MoMn2B4 in Immm
functional: RPA@PBEsol
remark: doubtful: it includes the strain energy of another functional's geometry
ΔE$_{f}$: -0.45 eV atom⁻¹

Ta7In in Cmmm, at 3 GPa
functional: DFT-HSE06
electronic density of states near the Fermi level (within about 0.2 eV): 0.575 states/eV per atom

AgRbLi$_{2}$Te$_{2}$ in P4mm
functional: DFT-r2SCAN
remark: doubtful: the gap is so narrow that the bands may be inverted
electron band mass: 0.44 m₀

VZnCd$_{2}$Sn$_{3}$ in C2/m
functional: SevenNet-l3i5 (machine-learned potential)
remark: not the ground state; doubtful: it relaxed to a cell whose proportions differ from the given one's by over 8%; without LO-TO splitting
top zone-centre optical mode: 171 cm⁻¹

Na$_{2}$InH$_{5}$ in P4/mmm
functional: DFT-r2SCAN
direction-averaged hole mass m$_{h}$ (harmonic mean): 0.725 m₀

WGa12 in Im-3
functional: optB88-vdW
remark: doubtful: it includes the strain energy of another functional's geometry
ΔE$_{f}$: 0.08 eV atom⁻¹

Fe$_{6}$InSi in R$\bar{3}$m
functional: WC
magnetization M: 1.40 Bohr magnetons per atom

In2TeS in Ima2, -1.2% biaxial strain in the (001) plane
functional: DFT-PBEsol
strain energy per atom: 1.549 meV/atom
⟨σ$_{∥}$⟩ (tension positive): -0.739 GPa

Rb$_{2}$NaBi in P6$_{3}$/mmc
functional: DFT (LDA)
atomic volume: 39.4 Å³ per atom

Ta4Nb2C3 in P3m1
functional: DFT-PBEsol
calculated band gap E$_{g}$: 0.00 eV

γ-magnesium orthogermanate
functional: HLE17
remark: doubtful
direction-averaged hole mass m$_{h}$ (harmonic mean): 1.125 m₀

Ta$_{2}$TiO$_{6}$ in Cm
functional: MACE-MPA-0 (machine-learned potential)
bulk modulus B: 209 GPa

MnFe3Al4 in P4/mmm
functional: DFT (LDA)
elastic stiffness coefficient c$_{13}$: 148.8 GPa
elastic stiffness coefficient c$_{33}$: 277.8 GPa
elastic stiffness coefficient c$_{44}$: 154.8 GPa
maximum atom-resolved spin moment: 1.992 μB
E$_{MAE}$ (easy axis > 0): 0.047 meV/atom
magnetocrystalline anisotropy energy density (positive for an easy axis): 0.662 MJ/m³

CoNb$_{2}$O$_{6}$ (cobalt(II) niobate) in P4$_{2}$/mnm
functional: PBEsol+DMFT
highest long-lived on-site d-electron moment in the paramagnetic (PM) phase: 2.847 μB
maximum instantaneous local moment of a d shell: 2.881 μB

FeCoCd in P6$_{3}$/mmc
functional: PET-OMat-S (machine-learned potential)
min. optical phonon freq. at Γ (imag. as negative): -90.91 cm⁻¹

Pt3Mn4Cu in I4/mmm, at 15 GPa
functional: DFT-PBEsol
lattice constant a: 3.653 angstrom
unit cell dimension c: 14.58 angstrom
density: 14.82 g/cm^3
mean nearest-neighbour (NN) spacing: 2.567 angstrom
average distance from the Mn site to its 12 nearest neighbors: 2.581 angstrom

Lu$_{2}$ZnGe$_{2}$ in Immm
functional: DFT-PBEsol
atomic volume: 19.3 Å³ per atom

LaNbS$_{4}$ in I4$_{1}$/a
functional: DFT-PBEsol
ΔE$_{f}$: -1.33 eV atom⁻¹

SrPb$_{2}$Br$_{6}$ in R$\bar{3}$m
functional: MS0
calculated band gap E$_{g}$: 2.85 eV

BaSrGeS$_{4}$ in P2$_{1}$/m, uniaxial strain ∥ [100]: -2.4%
functional: B1WC
calculated band gap E$_{g}$: 3.66 eV

zircon scandium orthovanadate, uniaxial strain ∥ [001]: -2.4%
functional: DFT-r2SCAN
atomic volume: 11.7 Å³ per atom
experiment: unstrained ScVO4 (I41/amd): volume 11.79 Å³/atom (296 K, diffraction)

body-centered cubic metallic silver
functional: OFR2
electronic density of states near the Fermi level (within about 0.2 eV): 0.280 states/eV per atom
average Fermi velocity: 13.82 10⁵ m/s

YbPt$_{3}$B$_{2}$ in P6/mmm
functional: DFT (LDA)
remark: doubtful: the average over energy may be far from the value at the Fermi level itself, and can even change the other way
electronic density of states near the Fermi level (within about 0.2 eV): 1.758 states/eV per atom

L12 TiNi$_{3}$ in Pm$\bar{3}$m
functional: BEEF-vdW
calculated band gap E$_{g}$: 0.00 eV

Fe$_{5}$Pt$_{3}$ in I$\bar{4}$m2, pressurized to 1.5 GPa
functional: DFT-PBEsol
electronic density of states near the Fermi level (within about 0.2 eV): 1.020 states/eV per atom
spin polarization ratio near the Fermi energy: -30.35 %
maximum atom-resolved spin moment: 2.855 μB

Sr$_{2}$MgH$_{6}$ in P$\bar{3}$m1, +2% strain along [11$\bar{2}$0], no Poisson relaxation
functional: vdW-DF-cx
calculated band gap E$_{g}$: 2.63 eV

L1₁-ordered PtCu, (10$\bar{1}$0) in-plane biaxial strain of +1.6%, no out-of-plane cell relaxation
functional: OFR2
electronic density of states near the Fermi level (within about 0.2 eV): 0.440 states/eV per atom
average Fermi velocity: 7.239 10⁵ m/s
strain energy per atom: 9.554 meV/atom
⟨σ$_{∥}$⟩ (tension positive): 7.314 GPa

Lu$_{2}$Br$_{5}$ in P2$_{1}$/m, uniaxial strain ∥ [010]: -1.5%
functional: HSE06+D3(BJ)
calculated band gap E$_{g}$: 0.00 eV

CaCd$_{2}$P$_{2}$ in P$\bar{3}$m1, -2% (0001) biaxial strain
functional: PET-MAD-S 1.6 (machine-learned potential)
strain energy per atom: 7.939 meV/atom
⟨σ$_{∥}$⟩ (tension positive): -2.919 GPa

CaNiO$_{2}$ in P4/mmm
functional: DFT-r2SCAN
density: 4.776 g/cm^3
mean nearest-neighbour (NN) spacing: 2.031 angstrom
lattice constant a: 3.767 angstrom
unit cell dimension c: 3.204 angstrom
average distance from the Ni site to its 4 nearest neighbors: 1.883 angstrom

HfFeHg$_{4}$ in F$\bar{4}$3m
functional: DFT-PBEsol
electronic density of states near the Fermi level (within about 0.2 eV): 0.620 states/eV per atom
spin polarization ratio near the Fermi energy: -9.03 %
maximum atom-resolved spin moment: 2.845 μB

Ca$_{3}$In$_{2}$O$_{6}$ in I4/mmm
functional: DFT-HSE06
calculated band gap E$_{g}$: 2.36 eV